Relaxed structures from a DFT study of P on O's site in Si2ON2 (Cmc21)

They can include metastable forms and reference structures, such as a clean host or a free molecule. Learned potentials proposed many of the starting structures, and made any amorphous part.

A periodic cell (N32O15PSi32, charge +1), relaxed in r2SCAN with forces of up to 0.19 eV/Å left:
80
Lattice="8.8846 -5.5009 0 -8.8846 -5.5009 0 0 -5.5009 -9.712" pbc="T T T"
Si -7.063 -10.176 -9.702
Si -1.572 -10.209 -9.702
Si 1.571 -10.21 -9.702
Si 7.064 -10.175 -9.701
Si 2.83 -7.456 -9.711
O -4.506 -12.523 -9.501
O 4.505 -12.52 -9.505
O -0.001 -9.9 -9.435
N -1.967 -11.721 -8.952
N 1.965 -11.723 -8.952
N -6.965 -11.698 -8.949
N 6.964 -11.697 -8.948
N -6.143 -8.955 -8.933
N -2.497 -8.96 -8.946
N 2.496 -8.961 -8.946
N 6.143 -8.954 -8.933
Si -1.57 -11.865 -7.28
Si 1.568 -11.865 -7.281
Si -2.821 -9.097 -7.261
Si 2.82 -9.098 -7.26
Si -1.572 -6.32 -7.266
Si 1.571 -6.321 -7.267
Si -5.92 -9.087 -7.23
Si 5.919 -9.086 -7.231
O -0.001 -12.261 -7.08
O -0.001 -6.617 -7.012
O -4.373 -9.442 -6.92
O 4.372 -9.443 -6.921
N -2.535 -13.074 -6.525
N 2.533 -13.075 -6.525
N -6.917 -10.311 -6.536
N -1.873 -10.335 -6.532
N 1.872 -10.337 -6.531
N 6.916 -10.31 -6.536
N -2.483 -7.572 -6.529
N 2.482 -7.572 -6.529
Si -2.869 -7.423 -4.861
Si 2.868 -7.424 -4.861
Si -1.573 -4.676 -4.861
Si 1.573 -4.677 -4.861
Si -1.559 -10.184 -4.849
Si 1.559 -10.185 -4.848
Si -6.005 -7.43 -4.848
Si 6.005 -7.429 -4.848
O -4.437 -7.106 -4.592
O 4.437 -7.106 -4.592
O 0 -4.354 -4.638
O 0 -9.855 -4.537
N -1.945 -11.695 -4.104
N 1.944 -11.696 -4.104
N -6.397 -8.938 -4.101
N -2.503 -8.941 -4.114
N 2.503 -8.942 -4.114
N 6.399 -8.937 -4.101
N -1.949 -6.184 -4.104
N 1.948 -6.186 -4.104
Si -2.922 -9.063 -2.463
Si 2.922 -9.064 -2.463
Si -7.307 -6.353 -2.441
Si 7.307 -6.352 -2.441
Si -1.576 -6.346 -2.434
Si 1.574 -6.347 -2.434
Si -2.835 -3.599 -2.431
Si 2.835 -3.601 -2.43
O 0 -12.074 -2.168
O -4.475 -9.408 -2.184
O 4.475 -9.407 -2.185
O -0.001 -6.679 -2.217
N 2.044 -10.353 -1.69
N -2.04 -10.35 -1.69
N -6.434 -7.603 -1.666
N -2.527 -7.58 -1.672
N 2.523 -7.582 -1.671
N 6.433 -7.6 -1.666
N -1.932 -4.843 -1.664
N 1.931 -4.845 -1.664
P 0 -9.043 -0.258
Si -2.949 -7.407 -0.004
Si 2.948 -7.408 -0.005
Si -2.832 -1.953 0.001
